Formula	Space group	System	experimental value	Method	Remark	Result
β-indium monoselenide	-	two-dimensional structure, layer count 1	-	LDA	doubtful: it includes the strain energy of another functional's geometry	formation energy -0.43 eV/atom
trigonal CoFeNi (112̄0) surface	P3m1	thickness t = 10.0 Å	-	GGA-PBE	-	density of states within about 0.2 eV of the Fermi level 0.941 states/eV per atom; spin polarisation near the Fermi level -66.06 %; largest spin moment on one atom 2.822 μB
tetragonal AuNa₂	I4/mcm	-	-	vdW-DF-cx	-	density of states within about 0.2 eV of the Fermi level 0.283 states/eV per atom
rhombohedral AuGaS₂	R3m	two-dimensional structure, layer count 1	-	revPBE+D3(BJ)	doubtful: it includes the strain energy of another functional's geometry	formation energy -0.15 eV/atom
cubic potassium niobate	-	-	KNbO3 (orthorhombic perovskite, Amm2): formation enthalpy = -1336 kJ/mol, or -2.769 eV/atom (powder, 298 K, oxide melt solution calorimetry with thermochemical cycle)	r²SCAN	-	formation energy -2.82 eV/atom
SbSe₃Sr	-	two-dimensional structure	-	GGA-PBEsol	-	ionization potential 5.96 eV
monoclinic Hf₂S₈TiZr	P2/m	two-dimensional structure, layer count 1	-	PET-MAD-S 1.6 (machine-learned potential)	doubtful: it includes the strain energy of another functional's geometry	formation energy -1.73 eV/atom
monoclinic Co₂CuNi	C2/m	-	-	LAK	-	density of states within about 0.4 eV of the Fermi level 0.786 states/eV per atom; spin polarisation near the Fermi level -67.16 %; largest spin moment on one atom 1.948 μB
monoclinic ordered Hf₀.₅Ti₀.₅O₂	C2/m	-	-	PBE+U	-	computed smallest direct gap 3.434 eV
rhombohedral ordered Mg₀.₅Zn₀.₅O (112̄0) surface	R3m	thickness t = 8.1 Å	-	GGA-PBE	-	ionization potential 5.51 eV
monoclinic As₅BiGa₆	Cm	point defect Zn_Ga (site 2 of 6), on 1 of 18 sublattice sites	-	GGA-PBE	-	lattice constant a 13.84 Å; lattice constant b 4.095 Å; lattice constant c 11.88 Å; mean distance from the doped site to its 4 nearest neighbours 2.477 Å; change in volume per atom -0.433 %
monoclinic ordered InAs₀.₄Sb₀.₆	Cm	point defect Sn_Sb (site 3 of 3), on 1 of 9 sublattice sites	-	GGA-PBE	-	computed gap between filled and empty levels 0.000 eV
MgZnSe2	R3m	(11-20) surface, 6.1 Å film	-	RPBE	doubtful: it includes the strain energy of another functional's geometry	surface energy 0.30 J/m2
tetragonal KLiS₂Zn (100) surface	I4̄m2	thickness t = 7.8 Å	-	GGA-PBEsol	-	ionization potential 5.42 eV
BiSbTe₃	-	point defect Bi_Sb⁰ in a sheet, cell size N_atoms = 20	-	HSE06@PBE	-	electron affinity 4.22 eV
tetragonal Al₄Sr	I4/mmm	point defect Nᵢ⁰, Sr-rich limit, 25-atom supercell	-	r²SCAN	doubtful	formation energy -1.14 eV
hexagonal MoNbSe₄	P6̄m2	point defect Ta_Mo, on 1 of 4 sublattice sites	-	PBE+D3(BJ)	-	density of states within about 0.4 eV of the Fermi level 0.508 states/eV per atom
hexagonal MoN₂Zr (112̄0) surface	P6̄m2	thickness t = 4.4 Å	-	LDA	doubtful: it includes the strain energy of another functional's geometry	surface energy 2.80 J/m2
corundum-type gallium(III) oxide (0001) surface	-	thickness t = 9.0 Å	-	PBE0@PBE	-	ionization potential 8.62 eV
monoclinic aluminum tribromide	C2/m	two-dimensional structure, layer count 1	-	PBE+D4	-	electron affinity 3.00 eV
trigonal BCNb₂Ta₂ (101̄0) surface	P3̄m1	thickness t = 10.8 Å	-	PET-OMAD-S (machine-learned potential)	-	surface energy 3.12 J/m2
FeNiI4	P21/m	-	-	r²SCAN	doubtful: the run may have ended in a false, metastable or unconverged electronic or spin state	largest spin moment on one atom 3.528 μB
tetragonal C₂HfNb (110) surface	P4/mmm	thickness t = 4.6 Å	-	LDA	-	density of states within about 0.2 eV of the Fermi level 0.334 states/eV per atom
orthorhombic ordered MoS₁.₅Se₀.₅	Pmn2₁	point defect Va_S⁰ (site 2 of 3), cell size N_atoms = 24	-	PBE+D3(BJ)	-	mean outward shift of the defect site's first shell of neighbours -0.028 Å; largest shift of a host atom 0.046 Å